First-principles data

Li2PdAu in Fm-3m by r²SCAN → calculated electronic band gap 0.00 eV
CsAlPo2 in I4/mcm by HSE06 → calculated electronic band gap 2.11 eV
lithium calcium hexafluoroaluminate (LiCAF) by HSE06 → calculated electronic band gap 10.22 eV; vs observed: band gap = 12.65 eV (single crystal, synchrotron VUV reflection and luminescence excitation spectra)
Zr2VAs2 in P4/nmm by r2SCAN+rVV10 → calculated electronic band gap 0.00 eV